Within r2SCAN meta-GGA, SrMgGa4 in P6/mmm is found to have a volume per atom of 21.1 Å³/atom.
TiIrCuGa in F-43m was studied in r2SCAN meta-GGA, where its volume per atom equals 14.0 Å³/atom.
Within r2SCAN meta-GGA, orthorhombic Ba₃Au₄ in Cmcm is found to have a volume per atom of 30.7 Å³/atom.
Within r2SCAN meta-GGA, Sr11Ge4N6 in P4/nbm is found to have a volume per atom of 23.6 Å³/atom. In the lab, Sr11Ge4N6 (P4/nbm) shows a volume of 23.56 Å³/atom (173 K, diffraction).
Within r²SCAN+rVV10, orthorhombic FrCeZnSe₃ in Cmcm is found to have a volume per atom of 32.4 Å³/atom.
Within r2SCAN meta-GGA, MgPd6Sb2 in C2/m is found to have a volume per atom of 16.4 Å³/atom.
monoclinic V₂W₄Al₃C₃ in C2/c was studied in r2SCAN meta-GGA, where its volume per atom equals 12.8 Å³/atom.
tetragonal KCu₄Se₃ in P4/mmm was studied in r2SCAN meta-GGA, where its volume per atom equals 19.4 Å³/atom.
rhombohedral LaIn₂GaI₆ in R3 was studied in r²SCAN+rVV10, where its volume per atom equals 44.2 Å³/atom.
trigonal Na₂Li₂NiF₆ in P3̄1m was studied in r²SCAN+U, where its volume per atom equals 10.6 Å³/atom.
Within r²SCAN+U, AgZn2PuO6 in P1 is found to have a volume per atom of 13.2 Å³/atom.
Sr2MgRuO6 in Fm-3m was studied in r2SCAN meta-GGA, where its volume per atom equals 12.1 Å³/atom.